Computed values

AgAl (P-6m2), +1.6% biaxial strain in the (0001) plane | PET-MAD-S 1.6 (machine-learned potential) (remark: without LO-TO splitting) | highest Γ-point phonon frequency 239 cm⁻¹
hexagonal lanthanum(III) oxide, [1-100]–[11-20] shear strain: +4.5% | PBEsol (remark: without LO-TO splitting) | highest Γ-point phonon frequency 440 cm⁻¹ [measured: unstrained La2O3 (P-3m1): highest zone-centre phonon 408 cm⁻¹ (single crystal, Raman spectroscopy)]
CuAu-ordered Ga2PAs | GFN1-xTB (tight binding) | frequency of the lowest Γ-point optical mode (negative values denote imaginary frequencies) 75.26 cm⁻¹
SiPS3, atomically thin sheet | HSE06@PBE | E_vac − E_VBM 5.85 eV
molybdenum niobium selenide MoNbSe4 (P-6m2), 6 GPa | PBE+D3(BJ) | relative change in volume ΔV/V_0 -8.350 %
iridium nickel silicide IrNi3Si4 (R3) | MACE-MPA-0 (machine-learned potential) | atomic volume 11.9 Å³/atom
body-centered cubic nickel | WC | magnetic moment per atom 0.57 μB/atom [measured: Ni (bcc, Im-3m): saturation moment per atom 0.52 μB (film under 3.5 nm thick on GaAs(001))]
Zn4SSe3 (Pm) | HSE06@PBE | calculated E_gap 2.40 eV
HgTe (F-43m), +1.6% uniaxial strain along [110] | LDA | energy difference ΔE with respect to the unstrained lattice 0.984 meV/atom | longitudinal stress in uniaxial tension (+) or compression (−) 0.668 GPa
B3PAsSb (Imm2) | PBEsol | hole conductivity effective mass (directional harmonic mean) 0.239 m_e
Ge3Si (C2/m), +3% uniaxial strain along [001] | Tersoff (force field) | energy difference ΔE with respect to the unstrained lattice 8.558 meV/atom | longitudinal stress in uniaxial tension (+) or compression (−) 4.157 GPa
PdCo3Ge2Si2 (Pm) | SevenNet-l3i5 (machine-learned potential) (remark: doubtful: it relaxed to a cell whose proportions differ from the given one's by over 8%; without LO-TO splitting) | highest Γ-point phonon frequency 372 cm⁻¹
tetratantalum hafnium pentacarbide (HfTa4C5) (C2/m), ε = -2.4% along [010], all other strain components zero | PBE | DOS within ~0.2 eV of E_F 0.266 states/eV per atom
21R-SiC (R3m), +0.8% biaxial strain in the (0001) plane | PBEsol | hole conductivity effective mass (directional harmonic mean) 0.619 m_e | energy difference ΔE with respect to the unstrained lattice 2.380 meV/atom | average in-plane stress (tensile positive) 4.609 GPa [measured: unstrained SiC (phase not stated): hole mass 1 m_e (mean value)]
K2TaNbO6 (R3m) | LDA | atomic volume 12.4 Å³/atom
Zn6SeS2Te3 (P31m), (0001) plane strained biaxially by +0.8% | PET-OMat-S (machine-learned potential) | frequency of the lowest Γ-point optical mode (negative values denote imaginary frequencies) 45.57 cm⁻¹
copper dibromide (CuBr2) (C2/m) | r2SCAN+D3(BJ) | DOS within ~0.2 eV of E_F 0.693 states/eV per atom | mean magnitude of the group velocity on the Fermi surface 3.373 10⁵ m/s
Hf-Pd compound HfPd5 (F-43m), 10 GPa | PBE | atomic volume 15.6 Å³/atom
SnSi2O6 (C222), on the lattice of GeSi2O6 | HSE06@PBE | calculated min. direct gap 5.232 eV
cadmium mercury telluride Cd2HgTe3 (I-4m2) | Stillinger-Weber (force field) | frequency of the lowest Γ-point optical mode (negative values denote imaginary frequencies) 51.92 cm⁻¹
Sc-Au-Ga compound ScAuGa (P63mc) | PET-MAD-S 1.6 (machine-learned potential) | heat of formation -0.81 eV/atom
WMoS2Se2 (P-6m2), 6 GPa | PBE+D3(BJ) | atomic volume 17.1 Å³/atom
niobium monoarsenide (NbAs) (I41md), (100) plane strained biaxially by -1.5% | PBE | energy difference ΔE with respect to the unstrained lattice 6.071 meV/atom | average in-plane stress (tensile positive) -3.634 GPa
LiRuCd2 (Fm-3m) | RPBE | mean magnitude of the group velocity on the Fermi surface 4.365 10⁵ m/s
Ge4SSe3 (Pm), at 4 GPa | LDA | atomic volume 19.5 Å³/atom
GeBiGaTe4 (R3m), -2% biaxial strain in the (0001) plane | LDA | DOS within ~0.2 eV of E_F 0.320 states/eV per atom
Ga4AlPAs4 (R3m), (0001) plane strained biaxially by +1% | PBEsol | out-of-plane strain ε_⊥ for the (0001) orientation -0.472 %
SnGe2Te3 (P4/mmm) | r²SCAN | atomic volume 28.7 Å³/atom
ScGe2SbTe5 (P3m1) | rev-vdW-DF2 | atomic volume 29.2 Å³/atom
lithium erbium selenide LiErSe2 (R-3m), +2.4% (0001) biaxial strain, out-of-plane dimension fixed | HSEsol | magnetic moment per atom 0.75 μB/atom
bismuth oxytelluride (Bi2O2Te) (I4/mmm) | PBE | heat of formation -0.87 eV/atom
ZnCdGe2O6 (R3) | MACE-MPA-0 (machine-learned potential) | frequency of the lowest Γ-point optical mode (negative values denote imaginary frequencies) 85.33 cm⁻¹